r2SCAN predicts that the (100) surface of Y4Sb3O12(AsO4) (C2) has a surface formation energy of 1.18 J m⁻². anisotropic Eliashberg theory in r2SCAN gives LiN2 (R-3m) (spin-orbit: if heavy) an anisotropic Migdal–Eliashberg critical temperature Tc (r²SCAN, SOC-corrected where applicable) of 5.9 K. HSE06 predicts that rhombohedral CaLuAgTe3 (R3m, No. 160) has a theoretical bandgap energy of 1.56 eV. r2SCAN gives the (010) surface of Ga5Al7O17 (Cm) a surface formation energy of 1.64 J m⁻². r2SCAN+U gives rhombohedral CuCrO2 (R-3m, No. 166) (temperature: 300) a four-phonon contribution to the total scattering rate of heat-carrying phonons at 300 K (BTE, r2SCAN+U) of 16.0 % and a Λ50 (r2SCAN+U phonon BTE, 300 K) of 119.8 nm. r2SCAN gives orthorhombic Sr2PtAs2 (Immm, No. 71) an enthalpy of formation of -1.18 eV/atom. HSE06 predicts that monoclinic YB3O6 (Cc, No. 9) (no spin) has a theoretical bandgap energy of 6.98 eV. r2SCAN+rVV10 gives orthorhombic AcBi2 (Cmce, No. 64) a net magnetization of 0.00 μB/atom. r2SCAN predicts that orthorhombic LiMgIn2S4 (Imma, No. 74) has a mass density of 4.15 g/cm3, a cohesive energy of 3.53 eV/atom and a total density of states (TDOS) at EF of 0.222 per eV per atom. r2SCAN predicts that Sc2Os3Ge (R-3m) has an incompressibility of 208 GPa. r2SCAN+rVV10 predicts that LiZnTiWO6 (P-1) has a net magnetization of 0.00 μB/atom. r2SCAN+rVV10 gives monoclinic Ca3Ge2Cl12 (C2/m, No. 12) an enthalpy of formation of -1.97 eV/atom. r2SCAN+U gives Ba2CuTaO6 (Fm-3m) a maximum magnetic moment on an individual atom of 0.97 μ_B, a μ0M of 0.00 T and a FM stabilisation energy against the most favourable competing order of -102 meV per magnetic atom. rev-vdW-DF2 predicts that magnesite (MgCO3) has an enthalpy of formation of -2.17 eV/atom. In experiments on it, the formation enthalpy is -1112.9 kJ/mol (298 K). r2SCAN+rVV10 predicts that tetragonal Ni5AlTe2 (I4/mmm, No. 139) (remark: the magnetic order is undecided) has a maximum magnetic moment on an individual atom of 0.20 μ_B, a μ0M of 0.00 T, a Fermi-level spin polarization magnitude of 0.00 % and a FM stabilisation energy against the most favourable competing order of -1 meV per magnetic atom. HSE06 gives rhombohedral ZnAs2Cl2 (R-3m, No. 166) a smallest vertical energy difference, up to 5 eV, between the electron band and the next band near the conduction band edge in HSE06 of 0.90 eV. r2SCAN+U gives CuTiO3 (Cc) a wavenumber of the lowest optical phonon at the Γ point of 147 1/cm. r2SCAN predicts that TaW3Si8 (P4/mmm) has a net magnetization of 0.00 μB/atom. AMSET without the carriers' screening of phonons (r2SCAN's bands fitted to HSE06's, with spin-orbit coupling) gives Cu2CdSiTeSe3 (Cm) a relative contribution of polar optical phonons to electron scattering in the pure crystal at 600 K of 94 %, a best-to-worst-axis S²σ ratio at 600 K from AMSET, at the electron concentration that maximizes the best-axis S²σ of 1.7, an n-type PF_max at 600 K (AMSET, best axis) of 8.8 μW/(cm K²), an AMSET n-type conductivity at 600 K for n = 10¹⁹ cm⁻³ of 259 S/cm and an electron mobility at n = 10¹⁹ cm⁻³ and 600 K (AMSET) of 162 cm2/V·s. HSE06 predicts that orthorhombic Zn2TaN3 (Cmc2_1, No. 36) has a theoretical bandgap energy of 3.61 eV. Experimentally, Zn2TaN3 (alloy, P63mc) has a band gap of 2.4 eV (film, UV-Vis absorption). anisotropic Eliashberg theory in PBEsol predicts that TiNb4MoSn2 (P-4m2) has a critical temperature within the anisotropic Migdal–Eliashberg formalism of 20.9 K. r2SCAN+rVV10 predicts that a (331) slab of cubic Al4SbAs3 (P-43m, No. 215) has a surface formation energy of 1.09 J m⁻². r2SCAN predicts that a (111) slab of orthorhombic ReRuB (Cmmm, No. 65) (remark: perhaps lowered by a distortion) has a surface formation energy of 1.01 J m⁻². r2SCAN gives KLuMg6S8 (Fm-3m) a phononic thermal conductivity κph parallel to the crystallographic a axis at 300 K from the BTE at the r2SCAN level of 2.01 W/(m·K), a κph(300 K) parallel to b from the Peierls–Boltzmann equation at the r²SCAN level of 2.01 W/(m·K), a lattice thermal conductivity κL in the c direction at 300 K from the phonon BTE with the r2SCAN functional of 2.01 W/(m·K), a κ-weighted median phonon MFP (r2SCAN, BTE, 300 K) of 8.0 nm, a direction-averaged phonon thermal conductivity of the isotopically pure crystal at 300 K from the Boltzmann transport equation with r2SCAN of 2.03 W/(m·K) and a r2SCAN BTE 4ph share of heat-carrying phonon scattering at T = 300 K of 15.0 %.